formula; space group; system; method; remark; result; lab value
NiCuSn8; C222; -; PBEsol; -; DOS within ~0.2 eV of E_F 0.392 states/eV per atom; -
Fe8Co3Pt2Ni3; Amm2; +1.6% biaxial strain in the (100) plane, other dimensions held; r2SCAN; -; "DOS within ~0.4 eV of E_F 0.764 states/eV per atom; DOS spin polarization near E_F -63.52 %; max. atomic spin moment m_s 3.053 μB"; -
tetragonal molybdenum digermanide; -; -1.5% uniaxial strain parallel to [100]; TASK; -; DOS within ~0.2 eV of E_F 0.139 states/eV per atom; -
beta-oxygen; -; +2% isotropic strain within the (0001) plane; rVV10; -; theoretical bandgap energy 1.22 eV; -
ordered Sn0.125Ge0.125Si0.75; I-4; -1.2% isotropic strain within the (100) plane; MACE-MPA-0 (machine-learned potential); -; "strain energy E_s 2.493 meV per atom; direction-averaged in-plane stress σ_ip (positive for tension) -1.472 GPa"; -
PbO2; I41/amd; +3% biaxial strain in the (100) plane; optPBE-vdW; -; mean atomic volume 17.5 Å³/atom; unstrained PbO2 (P42/mnm): volume = 13.88 Å³/atom (diffraction)
titanium carbide; P-6m2; -; PBEsol; -; "density 4.730 g/cm^3; average nearest-neighbor distance ⟨d_NN⟩ 2.194 Å; a-axis lattice constant 3.013 Å; c 2.674 Å; avg. NN distance at the Ti site (6 neighbors) 2.194 Å"; TiC (Fm-3m): density = 4.99 g/cm³
In3AlP2As2; Cmm2; -; GW (G0W0 from HSE06); -; theoretical minimum direct band gap 1.642 eV; -
PbGe3; P-4m2; -; PET-OMat-S (machine-learned potential); -; B_0 46 GPa; -
ordered InTe0.5Se0.5; P3m1; P3m1 ordered phase, 0% dissimilar pairs; r²SCAN+D3(BJ); -; energy relative to the P-6m2 ordering with 33% unlike pairs -0.169 meV per atom; -
C4H9Sb7; P2_1/m; -; optB88-vdW; doubtful: it includes the strain energy of another functional's geometry; formation energy per atom 0.29 eV/atom; -
HfTi2Te6; P-31m; P-31m ordered phase, 67% dissimilar pairs; LDA; -; DOS within ~0.4 eV of E_F 0.513 states/eV per atom; -
C18H16N4O2; P-1; at 2 GPa; LDA; -; theoretical bandgap energy 1.48 eV; -
Cu2BiMnSe4; I-42m; -; MACE-MPA-0 (machine-learned potential); -; lowest ω_opt(Γ) (< 0 if imaginary) 40.40 cm^-1; -
CoN; Fm-3m; -; HSE12s; doubtful; theoretical minimum direct band gap 0.515 eV; -
Al6N2P3As; P3m1; +2% biaxial strain in the (0001) plane, other dimensions held; r2SCAN; -; "average nearest-neighbor distance ⟨d_NN⟩ 2.156 Å; minimum first-shell distance around Al 1.884 Å; d_max from Al to its first coordination shell 2.467 Å"; -
Al3B3N3SbP2; P31m; +1.5% isotropic strain within the (0001) plane; GW (G0W0 from HSE06); -; "theoretical minimum direct band gap 1.722 eV; median energy of optical transitions 6.908 eV"; -
LaCN2F; Cmcm; -; r2SCAN; -; "G_H 42.18 GPa; modulus of elasticity (Hill average) 111.7 GPa; Poisson's ratio (Voigt–Reuss–Hill average) 0.324; v_L (polycrystal) 5.716 km/s; polycrystalline shear wave velocity 2.914 km/s"; -
NaNCO; R3m; -1.2% isotropic strain within the (0001) plane; SevenNet-0 (machine-learned potential); -; mean atomic volume 14.5 Å³/atom; unstrained NaNCO (R3m): volume = 13.93 Å³/atom (diffraction)
Ca2HgO3; P-3m1; -; MACE-MPA-0 (machine-learned potential); -; lowest ω_opt(Γ) (< 0 if imaginary) 54.90 cm^-1; -
LiRhSi2O6; R3; -; SOGGA; doubtful; direction-averaged hole mass m_h (harmonic mean) 3.000 m0; -
C2H12F6N6Ti; C2/m; +2.4% biaxial strain in the (001) plane; r²SCAN+D3(BJ); -; theoretical minimum direct band gap 3.406 eV; -
In2Tl2Al3Bi7; R3m; -; TM; -; DOS within ~0.4 eV of E_F 0.146 states/eV per atom; -
ordered Cs0.2Na0.8Cl; Immm; -; PET-OMAD-S+D3(BJ) (machine-learned potential); -; formation energy per atom -1.91 eV/atom; -